(NH4)2Mg(SO4)2·6H2O (P21/c): theory against experiment

### Volume
| source | value | notes |
|---|---|---|
| r2SCAN+rVV10 | 8.59 Å³/atom | calculated |
| experiment | 8.94 Å³/atom | diffraction |
| experiment | 9.06 Å³/atom | diffraction |

### Density
| source | value | notes |
|---|---|---|
| r2SCAN+rVV10 | 1.79 g/cm³ | calculated |
| experiment | 1.72 g/cm³ | - |